DFT results

HfSiO4 (No. 141) (under uniaxial strain of +1.5% in the [001] direction) was studied in hybrid DFT (HSE06) (remark: without LO-TO splitting), where its maximum zone-center phonon frequency (no LO-TO splitting) equals 1016 cm-1. In experiments on unstrained HfSiO4 (I41/amd), the highest zone-centre phonon is 1022 cm⁻¹ (powder, Raman spectroscopy). CoTeI (No. 59) (P = 2 GPa) was studied in PBEsol+DMFT, where its largest paramagnetic-state d-shell local moment at long times equals 0.199 Bohr magnetons, its largest instantaneous d-shell magnetic moment equals 1.343 Bohr magnetons and its effective mass enhancement equals 1.503. Within hybrid DFT (HSE06), CuNiTiSi2 (No. 119) is found to have an E_form of -0.50 eV per atom. Rh2NbTi5 (No. 115) was studied in hybrid DFT (HSE06), where its computed band gap Eg equals 0.00 eV. Ga5P2AsSb2 (I-4m2) was studied in SCAN0, where its computed Eg (direct) equals 1.726 eV. VZn3 (Pm-3m) was studied in PET-OMAD-S (machine-learned potential), where its arithmetic mean of the Voigt and Reuss shear moduli equals 68.49 GPa, its polycrystalline Young's modulus (Hill) equals 175.2 GPa, its elastic modulus C11 equals 196.4 GPa, its elastic modulus C12 equals 99.92 GPa, its elastic modulus C44 equals 86.62 GPa and its Poisson's ratio (Voigt–Reuss–Hill average) equals 0.279. InAuTeSe (No. 1) was studied in hybrid DFT (HSE06) (remark: doubtful: it includes the strain energy of another functional's geometry), where its mixing energy relative to AuInTe2 and AuInSe2 in the P1 structure equals 12.75 meV/atom. Within DFT (r2SCAN), Au6PdMg (No. 139) (remark: without LO-TO splitting) is found to have a maximum zone-center phonon frequency (no LO-TO splitting) of 247 cm-1. Within GFN1-xTB (tight binding), SiGeC2 (No. 115) is found to have a mean atomic volume of 11.8 Å3/atom. ScGaMgSe2Te2 (No. 5) was studied in hybrid DFT (HSE06), where its computed Eg (direct) equals 2.002 eV. Within RPA@r2SCAN, V2TiC2 (No. 71) is found to have an E_form of -0.65 eV per atom. Rb2AuCl (Cmcm) (-2.4% uniaxial strain along [010]) was studied in hybrid DFT (HSE06), where its maximum distance from Au to its first-shell neighbors equals 3.013 angstrom and its mean strain normal to the load axis equals 0.577 %.